## indium molybdenum oxide (In2MoO6) (P42/mnm, tetragonal)
HSE results
electronic dielectric constant: 5.20
refractive index n: 2.28
optical birefringence: 0.113
sub-gap reflectivity R: 0.152
clamped-ion polarisability: 15.4 Å³ per formula unit

## HfZrO4 (P21)
HSE results
electronic dielectric constant: 4.56
refractive index n: 2.14
optical birefringence: 0.052
sub-gap reflectivity R: 0.131
clamped-ion polarisability: 8.75 Å³ per formula unit

## BeSiAsP (I212121, orthorhombic)
HSE results
electronic dielectric constant: 8.82
refractive index n: 2.97
optical birefringence: 0.020
sub-gap reflectivity R: 0.246
clamped-ion polarisability: 12.3 Å³ per formula unit

## CaAg2SiS4 (I222, orthorhombic)
HSE results
electronic dielectric constant: 5.57
refractive index n: 2.36
optical birefringence: 0.216
sub-gap reflectivity R: 0.164
clamped-ion polarisability: 24.5 Å³ per formula unit

## molybdenum telluride (MoTe2) (P-6m2, hexagonal)
r2SCAN and r2SCAN+rVV10 results
electronic dielectric constant: 13.0
ionic dielectric constant ε_ion: 0.97
refractive index n: 3.61
optical birefringence: 1.832
sub-gap reflectivity R: 0.320
clamped-ion polarisability: 16.2 Å³ per formula unit
measured: MoTe2 (2H, P63/mmc): electronic permittivity 20.3 (in the basal plane, infrared reflectivity), refractive index 3.3 (at 1550 nm, along c, spectroscopic ellipsometry); MoTe2 (P63/mmc): size of the birefringence 1.54 (roughly, negative, for light of 1,550 nm, by spectroscopic ellipsometry, on exfoliated multilayer flakes)

## MgV2O4 (P1)
HSE results
electronic dielectric constant: 4.22
refractive index n: 2.05
optical birefringence: 0.044
sub-gap reflectivity R: 0.119
clamped-ion polarisability: 9.24 Å³ per formula unit

## yttrium indium sulfide (YInS3) (Ama2, orthorhombic)
r2SCAN and r2SCAN+rVV10 results
electronic dielectric constant: 5.07
ionic dielectric constant ε_ion: 4.58
refractive index n: 2.25
optical birefringence: 0.291
sub-gap reflectivity R: 0.148
clamped-ion polarisability: 18.7 Å³ per formula unit

## gadolinium nickel oxide (Gd2NiO4) (I4/mmm, tetragonal)
r2SCAN+U and HSE06 results
remark: has imaginary modes
electronic dielectric constant: 4.65
refractive index n: 2.16
optical birefringence: 0.103
sub-gap reflectivity R: 0.134
clamped-ion polarisability: 11.3 Å³ per formula unit
highest infrared-active longitudinal optical mode frequency: 795 cm^-1

## Sn(PO4)F (Pnma, orthorhombic)
r²SCAN results
electronic dielectric constant: 2.71
ionic dielectric constant ε_ion: 3.67
refractive index n: 1.65
optical birefringence: 0.088
sub-gap reflectivity R: 0.060
clamped-ion polarisability: 7.78 Å³ per formula unit

## hafnium chloride (HfCl4) (P2/c, monoclinic)
HSE results
electronic dielectric constant: 3.08
refractive index n: 1.75
optical birefringence: 0.098
sub-gap reflectivity R: 0.075
clamped-ion polarisability: 13.1 Å³ per formula unit

## cesium potassium manganese fluoride (Cs2KMn3F12) (C2/c, monoclinic)
r2SCAN+U and HSE06 results
electronic dielectric constant: 2.28
ionic dielectric constant ε_ion: 4.59
refractive index n: 1.51
optical birefringence: 0.024
sub-gap reflectivity R: 0.041
clamped-ion polarisability: 21.3 Å³ per formula unit

## La3PSe6 (Cmc21, orthorhombic)
HSE results
electronic dielectric constant: 6.48
refractive index n: 2.55
optical birefringence: 0.064
sub-gap reflectivity R: 0.190
clamped-ion polarisability: 46.6 Å³ per formula unit

## WMo2Se6 (P-6m2)
r2SCAN and r2SCAN+rVV10 results
electronic dielectric constant: 11.9
ionic dielectric constant ε_ion: 0.23
refractive index n: 3.44
optical birefringence: 1.479
sub-gap reflectivity R: 0.302
clamped-ion polarisability: 35.8 Å³ per formula unit

## infinite-layer SrFeO2 (P4/mmm)
r2SCAN+U and HSE06 results
electronic dielectric constant: 4.76
ionic dielectric constant ε_ion: 9.77
refractive index n: 2.18
optical birefringence: 0.250
sub-gap reflectivity R: 0.138
clamped-ion polarisability: 7.37 Å³ per formula unit

## scheelite-type NaReO4
r²SCAN results
electronic dielectric constant: 2.93
ionic dielectric constant ε_ion: 4.17
refractive index n: 1.71
optical birefringence: 0.068
sub-gap reflectivity R: 0.069
clamped-ion polarisability: 7.73 Å³ per formula unit

## strontium zinc titanium oxide (SrZnTi2O6) (C2/c, monoclinic)
HSE results
electronic dielectric constant: 3.50
refractive index n: 1.87
optical birefringence: 0.049
sub-gap reflectivity R: 0.092
clamped-ion polarisability: 15.7 Å³ per formula unit